Computed values

Experiment gives LuTaO4 (P2/c) a volume of 11.92 Å³/atom (diffraction).
Q: What does r2SCAN give for M'-lutetium tantalate [P2/c]?
A: The volume per atom is 11.9 Å³ per atom.

Task: estimate the HSE06 result for a complex of a Zn atom occupying an Al lattice site and a Hf atom occupying an Al lattice site in α-alumina (remark: shallow levels aren't counted).
Answer: upper limit of the stable charge-state range 2 e